Q: What does PET-OMAD-S (machine-learned potential) give for chalcopyrite In<sub>0.5</sub>Ga<sub>0.5</sub>P?
A: The atomic volume is 23 Å^3/atom.

Task: estimate the SevenNet-l3i5 (machine-learned potential) result for ZnMg<sub>5</sub>Se [P4/mmm, #123].
Answer: atomic volume 21 Å^3/atom

Q: What does LDA give for CaSr<sub>2</sub>Ba<sub>2</sub>O<sub>5</sub> [Cm, #8]?
A: The atomic volume is 17 Å^3/atom.

Q: What does AM05 give for sodium bromide [P4<sub>2</sub>/mnm, #136]?
A: The atomic volume is 38 Å^3/atom.
As measured, NaBr (Fm-3m) has a volume of 26.65 Å³/atom (305 K, diffraction).

Task: estimate the PBEsol result for HgMgS2 [P3m1].
Answer: atomic volume 24 Å^3/atom

Task: estimate the PBEsol result for NbZnLaCaO<sub>6</sub> [P1, #1].
Answer: atomic volume 12 Å^3/atom

Task: estimate the SOGGA result for Ni<sub>2</sub>PdRhGe<sub>2</sub> [P4mm, #99].
Answer: atomic volume 13 Å^3/atom

Task: estimate the SevenNet-l3i5 (machine-learned potential) result for SnCdAg<sub>2</sub>S<sub>2</sub>Se<sub>2</sub> [Fmm2, #42].
Answer: atomic volume 27 Å^3/atom

Q: What does r2SCAN+rVV10 give for TiF<sub>2</sub>Cl<sub>2</sub> [P2/c, #13] (at 4.5 GPa)?
A: The atomic volume is 16 Å^3/atom.

Q: What does PET-OMat-S (machine-learned potential) give for HfTiSi [Ima2]?
A: The atomic volume is 17 Å^3/atom.

Q: What does r2SCAN give for Nb3Co2Cu [P-3m1] (+1% uniaxial strain along [11-20])?
A: The atomic volume is 14 Å^3/atom.

Task: estimate the PET-OMat-S (machine-learned potential) result for Au<sub>3</sub>Na<sub>2</sub>KSbP [R3m, #160].
Answer: atomic volume 26 Å^3/atom

Q: What does PET-OMat-S (machine-learned potential) give for L12 Pt3In [Pm-3m] (+3.6% uniaxial strain along [001])?
A: The atomic volume is 17 Å^3/atom.
When unstrained Pt3In (Pm-3m) is measured, the volume is 15.86 Å³/atom (diffraction).

Q: What does LDA give for RbYO<sub>2</sub> [R-3m, #166]?
A: The atomic volume is 18 Å^3/atom.

Q: What does r2SCAN give for FeMnNb<sub>4</sub>Ta<sub>4</sub> [Cmmm, #65]?
A: The atomic volume is 16 Å^3/atom.

Task: estimate the MACE-MPA-0 (machine-learned potential) result for Sc2CuAl3 [P-6m2].
Answer: atomic volume 18 Å^3/atom

Task: estimate the HISS+SOC result for PdNi<sub>3</sub>La<sub>2</sub>As<sub>4</sub> [C222, #21].
Answer: atomic volume 17 Å^3/atom

Task: estimate the MACE-MPA-0 (machine-learned potential) result for GaAuCa<sub>4</sub> [P4/mmm, #123].
Answer: atomic volume 30 Å^3/atom

Q: What does MS-B86bl give for Ag3Al [Pmm2]?
A: The atomic volume is 17 Å^3/atom.

Q: What does PBEsol give for RuSn2 [I4/mcm] (+1% biaxial strain in the (110) plane)?
A: The atomic volume is 19 Å^3/atom.
As measured, unstrained RuSn2 (I4/mcm) has a volume of 19.37 Å³/atom (diffraction).

Task: estimate the HSE06 result for zinc-blende Si<sub>0.5</sub>Ge<sub>0.5</sub> [F-43m, #216].
Answer: atomic volume 21 Å^3/atom

Q: What does HSE06 give for ordered Sn<sub>0.25</sub>Ge<sub>1.75</sub>C [P3m1, #156]?
A: The atomic volume is 16 Å^3/atom.

Q: What does HSE06 give for Sn<sub>2</sub>Sc<sub>6</sub>SiTe<sub>3</sub> [C2/m, #12] (at 1 GPa)?
A: The atomic volume is 24 Å^3/atom.

Task: estimate the r2SCAN result for Pb<sub>5</sub>SrS<sub>6</sub> [C2/m, #12].
Answer: atomic volume 27 Å^3/atom